MgCdCl4 [P2/c] / PBE+D3(BJ) / unit cell dimension a 6.207 Å / b lattice parameter 7.487 Å / lattice parameter c 6.447 Å / crystallographic density Dx 3.290 g/cc / avg. NN distance rNN 2.536 Å / β (conventional cell) 110.2 °
ordered ZnSe0.2Te0.8 [R3m], Hg dopant on a Zn site (Hg_Zn) (site 1 of 5), 1 in 20 / PBEsol / unit cell dimension a 4.250 Å / lattice parameter c 51.95 Å / mean dopant–neighbour distance over the 4 closest atoms 2.758 Å / ΔV/V (per-atom volumes) 1.143 %
α-GeS, In dopant on a Ge site (In_Ge), 25% In / rev-vdW-DF2 / unit cell dimension a 10.92 Å / mean dopant–neighbour distance over the 3 closest atoms 2.715 Å
CsRbO [I-4m2], under -0.5% of biaxial strain in the (001) plane / PBEsol / unit cell dimension a 4.850 Å / lattice parameter c 6.875 Å
CsCu2Br3 [Cmcm] / PBE / unit cell dimension a 10.66 Å / b lattice parameter 13.72 Å / lattice parameter c 5.330 Å; vs expt.: a = 9.871, b = 12.348, c = 5.813 Å (diffraction, on the paper's own axes)
ordered SnGe0.5Si1.5N4 [Pm] / PBE / unit cell dimension a 8.072 Å / b lattice parameter 3.116 Å / lattice parameter c 8.087 Å / crystallographic density Dx 4.685 g/cc / avg. NN distance rNN 1.800 Å / β (conventional cell) 118.1 °
SrInSn [P63/mmc], Hg dopant on an In site (Hg_In), 25% Hg / r2SCAN / unit cell dimension a 4.805 Å / lattice parameter c 18.88 Å / mean dopant–neighbour distance over the 7 closest atoms 3.161 Å / ΔV/V (per-atom volumes) -0.645 %
LaZr3Si4 [Pm], under -0.75% of biaxial strain in the (001) plane (on the ordered crystal's own axes) / PBE / unit cell dimension a 5.474 Å / b lattice parameter 3.797 Å / lattice parameter c 7.509 Å
Mg3Ti2O7 [Cmc21], vanadium dopant on a Ti site, 12.5% V / r2SCAN / unit cell dimension a 17.67 Å / b lattice parameter 5.125 Å / lattice parameter c 5.312 Å / mean dopant–neighbour distance over the 6 closest atoms 1.939 Å / ΔV/V (per-atom volumes) -0.405 %
GeSiN2O [Cm], Al dopant on a Si site (Al_Si), 1 in 6 / PBE / unit cell dimension a 5.717 Å / b lattice parameter 9.252 Å / lattice parameter c 5.077 Å / mean dopant–neighbour distance over the 4 closest atoms 1.831 Å / ΔV/V (per-atom volumes) 2.610 %
ordered Mg0.5Cd0.25Zn0.25O [P4mm], P dopant on an O site (P_O) (next to 1 Cd, 1 Mg and 4 Zn), 1 in 16 / PBE / unit cell dimension a 3.072 Å / lattice parameter c 10.06 Å / mean dopant–neighbour distance over the 6 closest atoms 2.498 Å / ΔV/V (per-atom volumes) 7.497 %
Cd2ZnS2Se [P3m1] / PBE / unit cell dimension a 4.131 Å / lattice parameter c 10.25 Å
Ta2C, (10-10) film, about 8 Å thick / PBEsol / unit cell dimension a 3.095 Å / b lattice parameter 4.921 Å / avg. NN distance rNN 2.135 Å / thickness between the outermost atoms 6.695 Å
ordered Sc0.75In0.25N [R-3m], O dopant on a N site (O_N) (next to 3 In and 3 Sc), 25% O / PBEsol / unit cell dimension a 3.199 Å / lattice parameter c 31.39 Å / mean dopant–neighbour distance over the 6 closest atoms 2.346 Å / ΔV/V (per-atom volumes) 0.465 %
In3Se2S, ultrathin sheet / r2SCAN / unit cell dimension a 3.985 Å / b lattice parameter 20.69 Å / avg. NN distance rNN 2.600 Å / thickness between the outermost atoms 5.399 Å / average distance from In to its 4 nearest neighbors 2.657 Å
Ta2W2Mo [Fmm2] / PBEsol / unit cell dimension a 3.176 Å / b lattice parameter 4.563 Å / lattice parameter c 22.53 Å / crystallographic density Dx 16.79 g/cc / avg. NN distance rNN 2.722 Å / minimum interatomic distance 2.690 Å
cubic SrTiO3, Ba dopant on a Sr site (Ba_Sr), 1 in 8 / PBEsol / unit cell dimension a 3.904 Å / mean dopant–neighbour distance over the 12 closest atoms 2.797 Å / ΔV/V (per-atom volumes) 0.861 %
ordered Sn0.125Ge0.875 [P-43m] / PBE / unit cell dimension a 5.881 Å
TiMoN2 [P-3m1] / PBE / unit cell dimension a 2.865 Å / lattice parameter c 5.572 Å / crystallographic density Dx 7.205 g/cc / avg. NN distance rNN 2.148 Å / minimum interatomic distance 2.133 Å
CdPtF6 [R-3], Ga substituting for Cd, 1 in 4 / PBE / unit cell dimension a 5.241 Å / lattice parameter c 14.57 Å / mean dopant–neighbour distance over the 6 closest atoms 1.982 Å / ΔV/V (per-atom volumes) -2.132 %
Ag3In4 [Amm2], Cd dopant on an In site (Cd_In) (11-fold site), 25% Cd / PBEsol (remark: doubtful) / unit cell dimension a 3.336 Å / b lattice parameter 4.609 Å / lattice parameter c 18.70 Å
TiSi2O6 [C222], Sn substituting for Ti, 1 in 4 / PBEsol / unit cell dimension a 5.186 Å / b lattice parameter 9.478 Å / lattice parameter c 5.853 Å / mean dopant–neighbour distance over the 4 closest atoms 1.922 Å / ΔV/V (per-atom volumes) 0.644 %
zinc-blende MgTe, Sb dopant on a Mg site (Sb_Mg), 6.25% Sb / PBE / unit cell dimension a 6.549 Å / mean dopant–neighbour distance over the 4 closest atoms 3.086 Å / ΔV/V (per-atom volumes) 1.917 %
ZrPt, (001) film, about 8 Å thick / PBEsol / unit cell dimension a 3.393 Å / b lattice parameter 10.31 Å / avg. NN distance rNN 2.681 Å / thickness between the outermost atoms 6.254 Å
rutile TiO2 [P42/mnm], N dopant on an O site (N_O), 1 in 16 / r2SCAN / unit cell dimension a 4.609 Å / lattice parameter c 2.964 Å / mean dopant–neighbour distance over the 3 closest atoms 2.014 Å / ΔV/V (per-atom volumes) 0.891 %
Co3NiSi8 [Cmmm] / PBEsol / unit cell dimension a 7.519 Å / b lattice parameter 10.65 Å / lattice parameter c 3.764 Å
Ge2TiSnO6 [R3m] / PBE / unit cell dimension a 5.656 Å / lattice parameter c 14.47 Å
2H β-GaSe, Sb dopant on a Se site (Sb_Se), 1 in 16 / PBE+D3(BJ) / unit cell dimension a 3.798 Å / mean dopant–neighbour distance over the 3 closest atoms 2.612 Å / ΔV/V (per-atom volumes) 0.612 %
Si3C [P-4m2], P dopant on a Si site (P_Si) (next to 4 Si), under +1.2% of biaxial strain in the (001) plane, 8.33% P / PBEsol / unit cell dimension a 3.454 Å / lattice parameter c 4.907 Å / mean dopant–neighbour distance over the 4 closest atoms 2.292 Å / ΔV/V (per-atom volumes) -1.270 %
Ta2O5 [Pmmn] / PBEsol / unit cell dimension a 3.845 Å / b lattice parameter 13.01 Å / lattice parameter c 3.863 Å / crystallographic density Dx 7.595 g/cc / avg. NN distance rNN 1.935 Å / minimum interatomic distance 1.903 Å; vs expt.: Ta2O5 (α (tetragonal)): density = 8.37 g/cm³ (296 K)
ordered Sn1.5GeSi0.5N4 [Pm], C dopant on a N site (C_N) (site 8 of 8), 6.25% C / PBEsol / unit cell dimension a 8.344 Å / b lattice parameter 3.227 Å / lattice parameter c 8.436 Å / average distance from the dopant site to its nearest neighbor 1.834 Å / ΔV/V (per-atom volumes) 0.954 %
HfWC [P3m1], F dopant on a C site (F_C), 1 in 9 / r2SCAN / unit cell dimension a 3.140 Å / lattice parameter c 4.985 Å / mean dopant–neighbour distance over the 6 closest atoms 2.389 Å / ΔV/V (per-atom volumes) 1.544 %